Calculated properties

crystal  symmetry  system  experiment  functional  remark  ω_max(Γ) [cm⁻¹]
trigonal ordered ZnSe₀.₅Te₀.₅  P3m1, No. 156  -  -  Stillinger-Weber (force field)  without LO-TO splitting  314
trigonal MgN₂Sn  P3m1, No. 156  -  -  MACE-MPA-0+D3(BJ) (machine-learned potential)  without LO-TO splitting  643
PbTiO3  Amm2  -  PbTiO3 (tetragonal perovskite, P4mm): highest zone-centre phonon 626.8 cm⁻¹ (ceramic, 300 K, unpolarised Raman)  SevenNet-0 (machine-learned potential)  without LO-TO splitting  576
tetragonal HfO₂  P4₂/nmc, No. 137  under uniaxial strain of +1.5% in the [100] direction  unstrained HfO2 (monoclinic, P21/c): highest zone-centre phonon 774 cm⁻¹ (highest Raman-active mode, Raman spectroscopy)  DFT (PBE)  without LO-TO splitting  646
tetragonal CGeSi₂  I4̄2d, No. 122  biaxial ε∥ = +2%, (001) plane  -  DFT (r2SCAN)  without LO-TO splitting  684
cubic CdCu₃O₄  Pm3̄m, No. 221  -  -  PET-OMat-S (machine-learned potential)  without LO-TO splitting  536
MgHgO2  P3m1  -  -  DFT-LDA  without LO-TO splitting  604
tetragonal AgAl₂Co  P4/mmm, No. 123  biaxial ε∥ = -2.4%, (001) plane  -  DFT (PBEsol)  without LO-TO splitting  338
fluorite-type CoSi2  Fm-3m  -0.75% biaxial strain in the (001) plane  -  GFN1-xTB (tight binding)  without LO-TO splitting  343
rhombohedral As₂MgTl₂  R3̄m, No. 166  -  -  DFT (PBE)  without LO-TO splitting  179
Al5P3Sb2  R3m  -  -  MACE-MPA-0 (machine-learned potential)  without LO-TO splitting  426
PbAl2ZrO6  I-42m  -  -  SevenNet-l3i5 (machine-learned potential)  without LO-TO splitting  705
trigonal ordered AlP₀.₅As₀.₅  P3m1, No. 156  constrained to the Ga₂PAs lattice  -  DFT (PBE)  without LO-TO splitting  401
HfCo2Cu  P3m1  -  -  MACE-MPA-0 (machine-learned potential)  without LO-TO splitting  225
CuGaS2  P4/mmm  -2.4% uniaxial strain along [001]  unstrained CuGaS2 (chalcopyrite, I-42d): highest zone-centre phonon 372 cm⁻¹ (Raman spectroscopy)  r2SCAN+rVV10  without LO-TO splitting  360
trigonal AlAsGaSb  P3m1, No. 156  -  -  DFT (PBE)  without LO-TO splitting  310
trigonal Al₅As₃GaP₃  P3m1, No. 156  -  -  DFT (r2SCAN)  without LO-TO splitting  465
zinc-blende GaAs  F-43m  -2.4% biaxial strain in the (001) plane, other dimensions held  unstrained GaAs (F-43m): highest zone-centre phonon 267.5 cm⁻¹ (zone-centre TO phonon)  Tersoff (force field)  without LO-TO splitting  375
rhombohedral Al₂LaO₆Ti  R32, No. 155  -  -  PET-OMat-S (machine-learned potential)  without LO-TO splitting  741
InSe  -  2D form  -  PET-OMat-S (machine-learned potential)  without LO-TO splitting  214
cubic Ba₂O₆TeZn  Fm3̄m, No. 225  biaxial ε∥ = +1%, (001) plane  -  PET-OMAD-S (machine-learned potential)  without LO-TO splitting  656
Pb2SSeTe2  C2/m  -  -  SevenNet-0 (machine-learned potential)  without LO-TO splitting  199
MoS2  -  sheet  -  DFT-LDA  without LO-TO splitting  476
zinc-blende Si₀.₅Ge₀.₅  -  under uniaxial strain of +1% in the [111] direction  Si0.5Ge0.5 (diamond-type random alloy, Fd-3m): highest zone-centre phonon 490 cm⁻¹ (film, 300 K, Raman scattering)  PET-OMAD-S (machine-learned potential)  without LO-TO splitting  401